Calculated properties

Calculations on Nb substituting for Ti in TiSiC2 in P63mc (1 in 8) with DFT (PBE) (remark: doubtful: it includes the strain energy of another functional's geometry) yield an energy of substitution of 0.81 eV.
As measured, In0.5Al0.5P (zincblende random alloy, F-43m) has a smallest direct gap of 2.6 eV (film, low-temperature optical absorption). Calculations on the (010) surface of InAlP2 in Cm (10.0 Å film) with HSE06@PBE yield a calculated E_gap of 2.29 eV.
Calculations on GeSiO4 in Cmmm with r2SCAN+D3(BJ)-ATM yield an E_f of -2.37 eV/atom.
In the lab, YNbO4 (C2/c) shows a band gap of 4.1 eV (powder, absorption edge and luminescence excitation). With HSE06@PBE, we obtain for YNbO4 in P2/c a calculated E_gap of 5.39 eV.
With r2SCAN meta-GGA, we obtain for ScTiC2 in R-3m a near-Fermi-level density of states (DOS, window half-width ≈ 0.4 eV) of 0.406 states/eV per atom.
Calculations on a neutral native Te interstitial in Pb2SeTe in R-3m (28-atom cell, from the pure elements) with MACE-MPA-0 (machine-learned potential) yield an E_form of 1.71 eV.
Calculations on the (11-20) surface of GaAlSb2 in R3m (4.4 Å film) with revPBE (remark: doubtful: it includes the strain energy of another functional's geometry) yield a surface energy per unit area of 0.36 J m⁻².
With DFT (PBE), we obtain for TiRuO4 in Cmmm a near-Fermi-level density of states (DOS, window half-width ≈ 0.2 eV) of 0.556 states/eV per atom, a spin polarization near E_F of -38.01 % and a max. atomic spin moment m_s of 0.751 μB.
Experiment gives undoped LaNbO4 (monoclinic fergusonite, C2/c) a band gap of 4.35 eV (powder, UV-vis diffuse reflectance). Calculations on Sn substituting for Nb in LaNbO4 in I41/a (1 in 4) with HSEsol yield a calculated largest energy gap near the Fermi level of 5.093 eV, a calculated HOMO-LUMO gap of 0.000 eV, a net magnetic moment of the simulation cell (spin only) of 1 μB and a max. atomic spin moment m_s of 0.139 μB.
With HSE06@PBE, we obtain for the (110) surface of RbNaClI in P4mm (9.7 Å film) a calculated lowest direct bandgap of 4.878 eV.
Calculations on a neutral vacancy on the Al sublattice (site 2 of 2) in GaAl2Sb3 in P3m1 (24-atom cell, from the pure elements) with PET-MAD-S 1.6 (machine-learned potential) yield an E_form of 2.72 eV.
With PBE+D4, we obtain for MgZnBr4 in P2/m a hole eff. mass (directional harmonic avg.) of 1.123 m₀.
With DFT (PBE), we obtain for Ta4C5 in I4/m a unit-cell parameter a of 7.048 Å, a c-axis lattice parameter of 4.395 Å, a crystal density of 11.93 g cm⁻³, a mean nearest-neighbour (NN) spacing of 2.166 Å and a shortest interatomic distance d_min of 2.162 Å.
With DFT (PBE), we obtain for a W dopant on a Zr site in CrB-type ZrNi (1 in 12) a unit-cell parameter a of 3.283 Å, a length of lattice vector b of 9.906 Å, a c-axis lattice parameter of 4.059 Å, an average distance from the dopant site to its 7 nearest neighbors of 2.599 Å and a volumetric strain based on volume per atom of -1.774 %.
With DFT (PBE), we obtain for the (110) surface of WMoN in I41md (6.0 Å film) a work function of 4.24 eV.
With PW91, we obtain for a Bi dopant on a Lu site in NaLuS2 in R-3m (1 in 7) a calculated largest energy gap near the Fermi level of 2.530 eV and a calculated HOMO-LUMO gap of 2.530 eV.
Calculations on CaMg2I6 in C2/m with PBE+D3(BJ) yield an E_f of -1.58 eV/atom.
In experiments on VPt3 (phase not stated), the ordered moment is 1 μB (for V, 1.7 K, atomically ordered). Calculations on L12 VPt3 with DFT (PBE) yield a near-Fermi-level density of states (DOS, window half-width ≈ 0.2 eV) of 1.123 states/eV per atom, a spin polarization near E_F of 74.31 % and a max. atomic spin moment m_s of 1.442 μB.
With DFT-LDA, we obtain for Ba2TiRuO6 in P4/mmm an E_f of -2.86 eV/atom.
With LAK, we obtain for a neutral native Mo interstitial in 2H-MoSe2 (24-atom cell, Se-rich) (remark: doubtful: it includes the strain energy of another functional's geometry) an E_form of 5.64 eV.
With PET-OMAD-S (machine-learned potential), we obtain for GeBiInTe4 in R3m (remark: doubtful: it includes the strain energy of another functional's geometry) an E_f of -0.19 eV/atom.
With DFT-LDA, we obtain for a two-dimensional (2D) nanosheet of SnSi3H an EA of 3.74 eV.
With r2SCAN+rVV10, we obtain for a neutral native Sc interstitial in ScAl2N3 in P63mc (48-atom cell) a net magnetic moment of the simulation cell (spin only) of 1 μB and a max. atomic spin moment m_s of 0.332 μB.
With PBE+U, we obtain for a two-dimensional (2D) nanosheet of GeCrTe3 an EA of 4.31 eV.
With PBE+D3(BJ), we obtain for a neutral vacancy on the Se sublattice (site 1 of 5) in Hf3SSe5 in Cm (27-atom cell) a mean radial displacement of the defect's first coordination shell (positive outward) of 0.280 Å and a greatest distance moved by any host atom of 0.282 Å.
With r2SCAN meta-GGA, we obtain for a neutral vacancy on the Si sublattice (site 2 of 2) in SnGeSi2O8 in Cmm2 (24-atom cell, from the pure elements) an E_form of 14.59 eV.
Calculations on a substitutional In impurity in Ge-I (1 in 32) with DFT (PBE) (remark: doubtful: it includes the strain energy of another functional's geometry) yield an energy of substitution of 0.68 eV.
Calculations on a neutral C vacancy in SiC in P63/mmc (48-atom cell, Si-rich) with SevenNet-0 (machine-learned potential) yield an E_form of 0.22 eV.
Calculations on a neutral vacancy on the Ag sublattice in silver subfluoride (Ag2F) (27-atom cell) with DFT (PBEsol) yield a near-Fermi-level density of states (DOS, window half-width ≈ 0.4 eV) of 0.117 states/eV per atom.
With DFT-LDA, we obtain for a two-dimensional (2D) nanosheet of InGaNSb in Cm (1 layer) (remark: doubtful) a near-Fermi-level density of states (DOS, window half-width ≈ 0.2 eV) of 0.215 states/eV per atom.
Calculations on the (001) surface of beta-MoGe2 in I4/mmm (8.2 Å film) with DFT (PBEsol) yield a near-Fermi-level density of states (DOS, window half-width ≈ 0.2 eV) of 0.709 states/eV per atom.
Calculations on the (11-20) surface of Sc2Ni2SnTe in R3m (6.4 Å film) with DFT-LDA (remark: doubtful: it includes the strain energy of another functional's geometry) yield a surface energy per unit area of 1.61 J m⁻².